r²SCAN predicts that Zr<sub>5</sub>Sb<sub>3</sub>S (space group P6<sub>3</sub>/mcm, hexagonal) has a heat of formation of -1.06 eV atom⁻¹.

r²SCAN predicts that intermetallic Sr<sub>3</sub>Hg<sub>2</sub> (space group P4/mbm, tetragonal) has a heat of formation of -0.48 eV atom⁻¹.

r2SCAN+rVV10 gives SrInAlSe4 (space group P4/nbm) a heat of formation of -1.33 eV atom⁻¹.

r2SCAN+D4 gives Li<sub>2</sub>TeO<sub>4</sub> (space group P4<sub>1</sub>22, tetragonal) a heat of formation of -1.72 eV atom⁻¹.

r²SCAN predicts that intermetallic YAg<sub>6</sub>Zn<sub>6</sub> (space group Immm, orthorhombic) has a heat of formation of -0.17 eV atom⁻¹.

r2SCAN+rVV10 predicts that the scandium indium selenide Sc<sub>2</sub>InSe (space group P6<sub>3</sub>/mmc, hexagonal) has a heat of formation of -1.15 eV atom⁻¹.

r²SCAN gives the hafnium nickel carbide Hf<sub>3</sub>NiC (space group Cmcm, orthorhombic) a heat of formation of -0.66 eV atom⁻¹.

r²SCAN gives Hf<sub>3</sub>SiC<sub>2</sub> (space group P6<sub>3</sub>/mmc, hexagonal) a heat of formation of -0.95 eV atom⁻¹.

r²SCAN predicts that Bi3MnNb12O36 (space group P1) has a heat of formation of -2.61 eV atom⁻¹.

r²SCAN predicts that stumpflite (PtSb) has a heat of formation of -0.44 eV atom⁻¹. When it is measured, the formation enthalpy is -105 kJ/mol (298.15 K, direct synthesis calorimetry).

r2SCAN+rVV10 gives the barium zirconium sulfide Ba<sub>2</sub>Zr<sub>3</sub>S<sub>8</sub> (space group C2/m, monoclinic) a heat of formation of -2.03 eV atom⁻¹.

r²SCAN gives intermetallic ReNi<sub>2</sub> (space group Immm, orthorhombic) a heat of formation of 0.01 eV atom⁻¹.